hexagonal InNi$_2$ (P6$_3$/mmc), at 6 GPa; DFT-PBE; a-axis lattice constant 4.265 Å; c-axis length 5.178 Å; D$_{calc}$ 9.455 g/cm3; mean nearest-neighbour distance 2.505 Å; shortest In–neighbor distance in the first coordination shell 2.462 Å; maximum distance from In to its first-shell neighbors 2.782 Å; vs experiment: InNi2 (ε, NiAs (B8) type, P63/mmc) at ambient pressure: a = 4.179, c = 5.131 Å (33.3 at.% In)
ordered Ga$_{0.375}$Al$_{0.625}$As (P3m1), -1.2% biaxial strain in the (11-20) plane; DFT-r2SCAN; a-axis lattice constant 3.973 Å; c-axis length 26.03 Å; D$_{calc}$ 4.361 g/cm3; mean nearest-neighbour distance 2.436 Å; shortest As–neighbor distance in the first coordination shell 2.434 Å; maximum distance from As to its first-shell neighbors 2.450 Å
ordered Cd$_{0.5}$Zn$_{0.5}$CS$_3$ (R$\bar{3}$); DFT-PBE; a-axis lattice constant 5.919 Å; c-axis length 18.99 Å; D$_{calc}$ 3.408 g/cm3; mean nearest-neighbour distance 1.898 Å
WMo2VS8 (P3m1), +1.5% biaxial strain in the (0001) plane; PBE+D3(BJ); a-axis lattice constant 3.195 Å; c-axis length 23.79 Å; D$_{calc}$ 5.395 g/cm3; mean nearest-neighbour distance 2.397 Å; shortest W–neighbor distance in the first coordination shell 2.415 Å; maximum distance from W to its first-shell neighbors 2.415 Å
intermetallic MnFe$_2$ (P$\bar{3}$m1); DFT-PBE; a-axis lattice constant 4.013 Å; c-axis length 2.430 Å; D$_{calc}$ 8.165 g/cm3; mean nearest-neighbour distance 2.430 Å; shortest Mn–neighbor distance in the first coordination shell 2.430 Å; maximum distance from Mn to its first-shell neighbors 2.456 Å
ordered InSe$_{0.25}$S$_{0.75}$ (P1); r²SCAN+D3(BJ); a-axis lattice constant 6.045 Å; unit cell dimension b 6.054 Å; c-axis length 6.122 Å; D$_{calc}$ 5.359 g/cm3; mean nearest-neighbour distance 2.569 Å; shortest Se–neighbor distance in the first coordination shell 2.659 Å
YSc$_4$N$_5$ (yttrium scandium nitride) (I4/m); DFT-PBEsol; a-axis lattice constant 7.197 Å; c-axis length 4.570 Å; D$_{calc}$ 4.752 g/cm3; mean nearest-neighbour distance 2.215 Å
CoBr2 (P-3m1); rVV10; a-axis lattice constant 3.765 Å; c-axis length 6.021 Å; D$_{calc}$ 4.913 g/cm3; mean nearest-neighbour distance 2.610 Å; vs experiment: a = 3.7, c = 6.13 Å (CdI2 type (C6)), density = 4.909 g/cm³ (hexagonal, 298 K)
karrooite (magnesium dititanate) (Cmcm), +2% biaxial strain in the (100) plane; DFT-r2SCAN; a-axis lattice constant 3.679 Å; unit cell dimension b 9.923 Å; c-axis length 10.20 Å; D$_{calc}$ 3.567 g/cm3; mean nearest-neighbour distance 1.899 Å; shortest O–neighbor distance in the first coordination shell 1.819 Å; vs experiment: MgTi2O5 (Cmcm): a = 3.739, b = 9.719, c = 10.016 Å (powder XRD, on the paper's own axes); unstrained MgTi2O5 (Cmcm): density = 3.66 g/cm³
monoclinic ZrSnAs2I2 (P2/m, #10); PBE+D3(BJ); a-axis lattice constant 6.600 Å; unit cell dimension b 3.899 Å; c-axis length 6.893 Å; D$_{calc}$ 5.744 g/cm3; mean nearest-neighbour distance 2.748 Å; β (conventional cell) 91.22 deg
WMo7 (P2/m), -2.4% biaxial strain in the (100) plane; DFT (LDA); a-axis lattice constant 2.773 Å; unit cell dimension b 8.614 Å; c-axis length 5.051 Å; D$_{calc}$ 11.95 g/cm3; mean nearest-neighbour distance 2.645 Å; shortest W–neighbor distance in the first coordination shell 2.654 Å
ordered Sn$_{0.5}$Ge$_{0.5}$O$_2$ (Cmmm), +1.2% uniaxial strain along [010]; DFT-PBEsol; a-axis lattice constant 6.466 Å; unit cell dimension b 6.639 Å; c-axis length 3.042 Å; D$_{calc}$ 6.493 g/cm3; mean nearest-neighbour distance 1.935 Å; shortest Ge–neighbor distance in the first coordination shell 1.896 Å
cubic perovskite NiCaH$_3$; DFT-PBEsol; a-axis lattice constant 3.479 Å; D$_{calc}$ 4.014 g/cm3; mean nearest-neighbour distance 1.884 Å; vs experiment: a = 3.551 Å (diffraction)
ordered In$_{0.25}$Ga$_{0.375}$Al$_{0.375}$N (Pm), -1% biaxial strain in the (001) plane; DFT-r2SCAN; a-axis lattice constant 5.549 Å; unit cell dimension b 3.205 Å; c-axis length 10.66 Å; D$_{calc}$ 5.533 g/cm3; mean nearest-neighbour distance 1.925 Å; shortest Al–neighbor distance in the first coordination shell 1.866 Å
TiNbTa$_2$Si$_8$ (titanium niobium tantalum silicide) (C222), -1.2% biaxial strain in the (010) plane; DFT-PBE; a-axis lattice constant 4.749 Å; unit cell dimension b 8.456 Å; c-axis length 17.14 Å; D$_{calc}$ 7.018 g/cm3; mean nearest-neighbour distance 2.522 Å; shortest Ti–neighbor distance in the first coordination shell 2.549 Å
NbW$_2$Si$_6$ (niobium tungsten silicide) (Fmmm), +2% uniaxial strain along [001]; DFT-PBEsol; a-axis lattice constant 4.549 Å; unit cell dimension b 7.901 Å; c-axis length 13.94 Å; D$_{calc}$ 8.341 g/cm3; mean nearest-neighbour distance 2.621 Å; shortest W–neighbor distance in the first coordination shell 2.624 Å